DFT results

When Ge3N4 (Fd-3m) is measured, a = 8.213 Å (powder, X-ray diffraction). According to SCAN, γ-germanium nitride has a lattice parameter a of 8.228 Å.

In the lab, CoP (Pnma) shows a volume of 11.66 Å³/atom (diffraction). At the RPBE level, MnP-type cobalt monophosphide shows a mean atomic volume of 11.7 Å³/atom.

Measurements on LiCrGe2O6 (P21/c) find a volume of 10.79 Å³/atom (295 K, diffraction). At the r²SCAN+D3 level, LiCrGe₂O₆ (space group P2₁/c, #14) shows a mean atomic volume of 10.7 Å³/atom.

Measurements on Ni (Fm-3m) find a volume of 10.94 Å³/atom (diffraction). According to DFT-HSE06, nickel has a mean atomic volume of 10.8 Å³/atom.